Computed values

| formula | space group | system | method | remark | result | measured |
|---|---|---|---|---|---|---|
| KSr2AsO | P4/mmm, tetragonal | - | DFT-HSE06 | - | enthalpy of formation -1.54 eV/atom | - |
| Y2SiMoO8 | I-4, tetragonal | under biaxial strain of +1.2% in the (001) plane | DFT-HSE06 | - | computed bandgap energy 3.70 eV | - |
| VHfWC3 | P-3m1, trigonal | - | PET-OMAD-S (machine-learned potential) | - | elastic constant C44 198.4 GPa; Poisson's ratio νH in the Hill approximation 0.261; vL (polycrystal) 6.516 km s⁻¹; vt (polycrystal) 3.706 km s⁻¹; Debye temperature ΘD from the average sound velocity 563.1 K | - |
| Nb2CN | Pmmn, orthorhombic | - | DFT-HSE06 | - | DOS within ~0.2 eV of EF 0.354 states/eV per atom | - |
| Mo2Cu | I4/mmm, tetragonal | - | DFT-HSE06 | doubtful: it includes the strain energy of another functional's geometry | enthalpy of formation 0.38 eV/atom | - |
| NiB4 | R-3m, rhombohedral | under biaxial strain of +2% in the (0001) plane | SG4 | - | DOS within ~0.2 eV of EF 0.180 states/eV per atom; elastic strain energy 7.275 meV atom⁻¹; average in-plane normal stress (+ tensile, − compressive) 8.074 GPa | - |
| indium(I) bromide | Cmcm, orthorhombic | - | TM | - | atomic volume 30.4 Å³/atom | volume = 32.67 Å³/atom (diffraction) |
| MoO2I2 | C2/c, monoclinic | pressurized to 2 GPa | rVV10 | - | frequency of the lowest Γ-point optical mode (negative values denote imaginary frequencies) 43.32 cm^-1 | - |
| Li2HgSiS2Se2 | C2 | - | PBEsol+D3(BJ) | doubtful: it includes the strain energy of another functional's geometry | enthalpy of formation -0.82 eV/atom | - |
| indium monosulfide | Pnnm, orthorhombic | - | DFT-r2SCAN | - | Tr(κL)/3 at 300 K 6.293 W/m-K; direction-averaged lattice contribution to the thermal conductivity at 300 K with every element isotopically pure 6.308 W/m-K | - |
| Pb2Sn2Se2STe | Cm | +3% biaxial strain in the (001) plane, other dimensions held | DFT-HSE06 | - | minimum first-shell coordination distance d_min of Pb 2.910 angstrom; distance from Pb to its farthest first-shell neighbor 3.459 angstrom | - |
| Cd2HgZnS3Se | Pm, monoclinic | - | DFT-PBEsol | - | hole effective mass (harmonic mean over directions) 0.195 m_0; Voigt–Reuss–Hill shear modulus 18.88 GPa; VRH Young's modulus 51.35 GPa; highest zone-center phonon frequency of the computed cell 302.0 cm^-1; mixing enthalpy with respect to Pm Cd3ZnS3Se and Pm Hg3ZnS3Se 2.432 meV atom⁻¹; Poisson's ratio νH in the Hill approximation 0.360 | - |
| Zr4O | Pm-3m, cubic | - | sX-LDA | - | computed bandgap energy 0.00 eV | - |
| RuPt | Pm-3m, cubic | - | TM | - | DOS within ~0.2 eV of EF 1.380 states/eV per atom; average band velocity magnitude at EF 4.121 10⁵ m/s | - |
| SnSb4Te7 | P-3m1, trigonal | - | r2SCAN+rVV10 | without LO-TO splitting | top zone-centre optical mode 170 cm^-1 | - |
| GaAl2B2N5 | R3m | -1.5% biaxial strain in the (0001) plane | PET-OMat-S (machine-learned potential) | - | atomic volume 8.8 Å³/atom | - |
| InGa7Se6S2 | P3m1, trigonal | - | mTASK | - | electron effective mass 0.26 m_0 | - |
| WRu4Al3 | I4/mmm, tetragonal | -1.5% [100] uniaxial strain | MACE-MPA-0 (machine-learned potential) | - | atomic volume 13.9 Å³/atom | - |
| diiron silicide | P-3m1, trigonal | under biaxial strain of +1% in the (0001) plane | HISS | - | computed bandgap energy 0.00 eV | - |
| Si4C3Ge | I-42m | at 2.5 GPa | r2SCAN0 | - | computed direct gap Eg,dir 1.597 eV | - |
| GdGa3O6 | R3, rhombohedral | ε = +2.4% along [0001], all other strain components zero | LDA+U | - | max. atomic spin moment ms 6.861 μB | - |
| Ba3SrAg4Se6 | Cm | - | DFT-PBEsol | - | atomic volume 26.6 Å³/atom | - |
| Ta3Cu2 | I4/mmm, tetragonal | fixed V3Cu2 cell | DFT-PBEsol | - | computed bandgap energy 0.00 eV | - |
| Rb2Cd2SnTe4 | C2/m, monoclinic | - | DFT-r2SCAN | doubtful | electron effective mass 0.36 m_0 | - |
| LaCu3B | Pm-3m, cubic | fixed LaRh3B cell | DFT-PBEsol | - | computed bandgap energy 0.00 eV | - |
| BaMgCu2Si2 | P-3m1, trigonal | - | DFT-PBEsol | - | compression modulus 74 GPa | - |
| ordered Sn0.5Si0.5O2 | Cmmm, orthorhombic | - | PET-OMAD-S+D3(BJ) (machine-learned potential) | - | Tr(κL)/3 at 300 K 33.50 W/m-K; direction-averaged lattice contribution to the thermal conductivity at 300 K with every element isotopically pure 35.05 W/m-K | - |
| CuTlO2 | R-3m, rhombohedral | - | PET-OMat-S (machine-learned potential) | - | atomic volume 16.0 Å³/atom | - |
| SrPt3Ag2 | P6/mmm | - | DFT-r2SCAN | - | DOS within ~0.2 eV of EF 0.307 states/eV per atom; directionally averaged bare plasma frequency 4.412 eV; intraband plasma energy for polarisation parallel to the basal plane 4.548 eV; bare c-axis plasma frequency ωp,c 4.125 eV; direction-averaged ρλ 18.29 10⁻¹⁶ Ω m²; product of resistivity and electron mean free path in the ab plane 16.69 10⁻¹⁶ Ω m² | - |
| HgB2C8As8 | P-3m1 | - | HSE06+D3(BJ) | - | atomic volume 25.4 Å³/atom | - |
| NbPt2 | Cmcm, orthorhombic | - | DFT-PBEsol | - | enthalpy of formation -0.70 eV/atom | - |
| LuWO4 | P2/c, monoclinic | pressurized to 10 GPa | PET-OMAD-S (machine-learned potential) | - | atomic volume 11.2 Å³/atom | - |